Simulation summary

| formula | space group | measured | method | result |
|---|---|---|---|---|
| ZnCd$_{3}$Te$_{4}$ | P-43m, No. 215 | - | PBE+D3 | direction-averaged hole mass m$_{h}$ (harmonic mean) 0.161 m_e |
| MgZn$_{3}$O$_{4}$ | P3m1, No. 156 | - | PET-OMat-S (machine-learned potential) | atomic volume 12 Å³ per atom |
| Mn$_{2}$HfSnO$_{6}$ | R3, No. 146 | - | PBE | mass density 6.894 g/cm3; avg. NN distance r$_{NN}$ 2.071 Å; length of lattice vector a 5.402 Å; unit-cell edge length c 14.38 Å; average Hf-site bond length (6 nearest neighbors) 2.103 Å |
| rutile hafnium oxide | P4$_{2}$/mnm, No. 136 | HfO2 (monoclinic, P21/c): smallest direct gap = 5.61 eV (powder, 300 K, diffuse reflectance) | HSE06 | computed lowest direct band-gap energy E$_{dir}$ 5.675 eV |